Computed values

Experimentally, unstrained Fe3Ge (hexagonal D0_19 (ε), P63/mmc) has a saturation moment per atom of 1.65 μB (0 K). Calculations on D019 Fe₃Ge (space group P6₃/mmc, hexagonal) (ε_biax = -2.4% in the (0001) plane) with MS2 yield a total magnetic moment per atom of 1.61 μB per atom.

Calculations on Al₂CuPt₂CoTi₂ (space group P-4m2, tetragonal) (under +4.5% shear between [001] and [100]) with PBEsol (remark: not the ground state) yield a total magnetic moment per atom of 0.23 μB per atom.

Calculations on CuBa₂Si₂O₇ (space group P-42₁m, tetragonal) (at 6 GPa) with r²SCAN0 yield a total magnetic moment per atom of 0.08 μB per atom.

With PBEsol, we obtain for InPt₂Cr (space group P4/mmm, tetragonal) (ε_biax = -2.4% in the (001) plane) a total magnetic moment per atom of 0.00 μB per atom.

With PBEsol, we obtain for MnF2 (space group I4/mmm) a total magnetic moment per atom of 0.00 μB per atom.

Calculations on NbMnSr₂O₆ (space group I4/m, tetragonal) with HSE06 yield a total magnetic moment per atom of 0.40 μB per atom.

In experiments on EuSe2 (tetragonal, I4/mcm), the saturation moment per atom is 2.333 μB (single crystal, in a saturating field, 2 K, isothermal magnetisation). Calculations on europium diselenide (EuSe₂) (space group Immm, orthorhombic) with r²SCAN yield a total magnetic moment per atom of 2.00 μB per atom.

Calculations on PdPt₂Fe (space group Pmmm, orthorhombic) (using the FePt₂Ni cell parameters) with PBEsol+SOC yield a total magnetic moment per atom of 0.85 μB per atom.

Calculations on Fe₃Mn₁₃ (space group Amm2, orthorhombic) with PBEsol (remark: doubtful) yield a total magnetic moment per atom of 0.07 μB per atom.

Calculations on Ni₄CoHf (space group F-43m, cubic) (using the HfPtNi₄ cell parameters) with PBEsol yield a total magnetic moment per atom of 0.39 μB per atom.

Calculations on Pt₄Pd₃Co₂ (space group C2/m, monoclinic) with r²SCAN yield a total magnetic moment per atom of 0.73 μB per atom.

With WC, we obtain for InNi₄BaO₇ (space group F-43m, cubic) (UUDD spin arrangement) a total magnetic moment per atom of 0.00 μB per atom.